monoclinic PtTaSe₂Te₂ (P2/m); LDA+SOC; DOS near EF (about ±0.2 eV): 0.667 states/eV per atom
hexagonal HS (P6₃mc); LDA; DOS near EF (about ±0.2 eV): 0.390 states/eV per atom; mean Fermi velocity ⟨vF⟩: 7.259 10⁵ m/s; energy relative to the P41212 phase: 336.6 meV/atom
monoclinic GeSi₂N₄ (Pm), (100)-plane biaxial strain: -3%; HSE06@PBE; calculated E_gap: 5.47 eV
Ti2TaNbSi8 (Pm); r2SCAN; unit cell dimension a: 7.081 Å; b-axis lattice constant: 3.575 Å; unit-cell edge length c: 7.114 Å; mass per unit volume: 5.658 g/cm3; average nearest-neighbor distance ⟨dNN⟩: 2.498 Å; conventional unit-cell parameter β: 104.4 degrees
monoclinic TaCrN₂ (Cm); PBEsol (remark: not the ground state); mass per unit volume: 9.902 g/cm3; average nearest-neighbor distance ⟨dNN⟩: 2.058 Å; unit cell dimension a: 4.138 Å; b-axis lattice constant: 4.138 Å; unit-cell edge length c: 5.462 Å; conventional unit-cell parameter β: 110.6 degrees
monoclinic V₃NbO₈ (P2/m); PBEsol; minimum distance from O to its nearest neighbors: 1.828 Å; maximum distance from O to its first-shell neighbors: 2.087 Å
orthorhombic Zr₃GeO₈ (Amm2); MACE-MPA-0+D3(BJ) (machine-learned potential); formation enthalpy: -3.04 eV per atom
Nowotny–Juza lithium zinc arsenide; PBE; stiffness matrix element C44: 44.58 GPa; Hill-averaged Poisson ratio: 0.201; longitudinal wave velocity of the polycrystalline aggregate: 4.856 km/s; polycrystalline shear wave velocity: 2.970 km/s; Debye temperature (elastic): 374.3 K
WReO6 (P4/mmm); PBEsol; unit cell dimension a: 5.357 Å; unit-cell edge length c: 3.786 Å; mass per unit volume: 7.123 g/cm3; average nearest-neighbor distance ⟨dNN⟩: 1.884 Å; maximum distance from O to its first-shell neighbors: 1.909 Å
HfRh3 (Pm-3m), at 4 GPa; SCAN; calculated E_gap: 0.00 eV; vs experiment: HfRh3 (Cu3Au type, Pm-3m) at ambient pressure: band gap = 0 eV (a metal, no gap)
tetragonal NbTeF₂ (P4/mmm), (001)-plane biaxial strain: +3.6%; MACE-MPA-0 (machine-learned potential) (remark: without LO-TO splitting); ω_max(Γ): 261 cm-1
TaTi3Si2Ge2 (Pmmm); optB88-vdW; DOS near EF (about ±0.2 eV): 0.591 states/eV per atom
PbSrTi2O6 (P4mm), +1.5% uniaxial strain along [110]; PBEsol; electron effective mass m*: 0.63 m_e
trigonal GeBi₄Te₇ (P-3m1); rev-vdW-DF2; mass per unit volume: 7.477 g/cm3; average nearest-neighbor distance ⟨dNN⟩: 3.082 Å; unit cell dimension a: 4.389 Å; unit-cell edge length c: 23.99 Å; average distance from the Bi site to its 6 nearest neighbors: 3.175 Å; vs experiment: density = 7.61 g/cm³ (hexagonal), a = 4.348, c = 23.92 Å
trigonal AlGaInP₃ (P3m1); GFN1-xTB (tight binding) (remark: without LO-TO splitting); ω_max(Γ): 379 cm-1
open-framework silicon (Si24) (Cmcm); RPBE; volume per atom: 22.5 Å3/atom; vs experiment: Si (Fd-3m): volume = 20.02 Å³/atom (300 K, diffraction)
BaHfCCl (R3m); PET-MAD-S 1.6 (machine-learned potential); formation enthalpy: -1.02 eV per atom
rhombohedral Al₂B₃Sb₅ (R3m); PET-OMat-S (machine-learned potential); lowest optical phonon frequency at Γ (imaginary shown as negative): 36.49 cm-1
cubic Al₄YLa₃O₁₂ (Im-3m), pressure: 6 GPa; PET-OMat-S (machine-learned potential); lowest optical phonon frequency at Γ (imaginary shown as negative): -125.5 cm-1
monoclinic AlInSc₃N₅ (Cm), at the lattice parameters of Sc₃GaAlN₅; PBEsol (remark: without LO-TO splitting); ω_max(Γ): 682 cm-1
trigonal MnNa₂N₂ (P-3m1); r2SCAN; calculated E_gap: 0.00 eV
TiNb (Cmmm), +1% biaxial strain in the (010) plane; PBEsol; DOS near EF (about ±0.2 eV): 1.750 states/eV per atom; mean Fermi velocity ⟨vF⟩: 3.531 10⁵ m/s; strain energy: 1.707 meV/atom; mean in-plane normal stress in the tension-positive convention: 1.698 GPa
hexagonal CoCa₃K₃Sb₄ (P6₃mc); PBE; formation enthalpy: -0.54 eV per atom
orthorhombic Zr₂N₂ClBr (Pmm2); optB88-vdW; formation enthalpy: -2.05 eV per atom
orthorhombic Cr₆TmSb₆ (Cmcm); PBE; volume per atom: 18.5 Å3/atom
rhombohedral YKS₂ (R-3m), (0001)-plane biaxial strain: -1.5%; HSE06@PBE; calculated minimum vertical band gap: 4.085 eV
B1 potassium fluoride, pressure: 4 GPa; optB88-vdW; volume per atom: 17.3 Å3/atom; vs experiment: KF (Fm-3m) at ambient pressure: volume = 19.11 Å³/atom (diffraction)
trigonal InBNP (P3m1); r²SCAN+D3(BJ)-ATM (remark: without LO-TO splitting); ω_max(Γ): 922 cm-1
orthorhombic Al₄P₃As (Amm2); PBEsol (remark: doubtful: it includes the strain energy of another functional's geometry); formation enthalpy: -0.53 eV per atom
tetragonal Bi₂SnS₂Te₂ (I-4m2); LDA; calculated E_gap: 0.00 eV
TaMn4Al8 (I4/mmm); MACE-MPA-0 (machine-learned potential); stiffness matrix element C44: 66.65 GPa
monoclinic Ga₃In₃N₄As₂ (Cm), (001)-plane biaxial strain: +2%; PBEsol; volume per atom: 17.1 Å3/atom